compound	symmetry	method	result	experiment
Li$_3$As	P6$_3$/mmc, no. 194	r2SCAN meta-GGA	conduction-band density-of-states effective mass 0.49 mₑ; N$_c$ at room temperature 8.7e+18 cm^-3; energy separation between the two lowest conduction bands 3.97 eV; hole effective mass 0.94 mₑ; density-of-states mass m$_d$* for holes 1.8 mₑ; effective DOS N$_v$ (T = 300 K) 6e+19 cm^-3	-
Cs$_4$Y$_3$NpTe$_8$	R$\bar{3}$m, no. 166	r2SCAN+rVV10	average Bader volume of Cs 40.0 Å3; average Bader volume of Y 16.9 Å3; average Bader volume of Np 23.9 Å3; average Bader volume of Te 49.6 Å3	-
YMgCo$_2$Ni$_2$	Imm2, no. 44	r2SCAN meta-GGA	average volume per atom 14.3 Å³ per atom	-
Cs$_3$TbTm$_2$Te$_6$	C2/m, no. 12	r2SCAN+rVV10	electron band mass 0.44 mₑ	-
SnSe	I4/m, no. 87	r2SCAN+rVV10	conduction-band density-of-states effective mass 1.9 mₑ; N$_c$ at room temperature 6.4e+19 cm^-3; energy separation between the two lowest conduction bands 0.52 eV; hole effective mass 0.53 mₑ; density-of-states mass m$_d$* for holes 0.81 mₑ; effective DOS N$_v$ (T = 300 K) 1.8e+19 cm^-3	SnSe (Pnma): hole mass 0.35 m_e (photoemission)
CeFe3(BO3)4	R32	r2SCAN+U	maximum integrated spin magnetization within an atomic sphere 4.03 μB	-
Ti$_4$V$_2$In$_3$C$_3$	C2/c, no. 15	r2SCAN meta-GGA	enthalpy of formation -0.68 eV per atom	-
Hf2ON2	P1	r2SCAN meta-GGA	elastic stiffness constant C$_{44}$ 111 GPa; elastic stiffness constant C$_{55}$ 106 GPa; elastic stiffness constant C$_{66}$ 106 GPa; elastic stiffness constant C$_{14}$ -2.3 GPa; elastic stiffness constant C$_{15}$ -2.6 GPa; elastic stiffness constant C$_{16}$ 0.3 GPa	-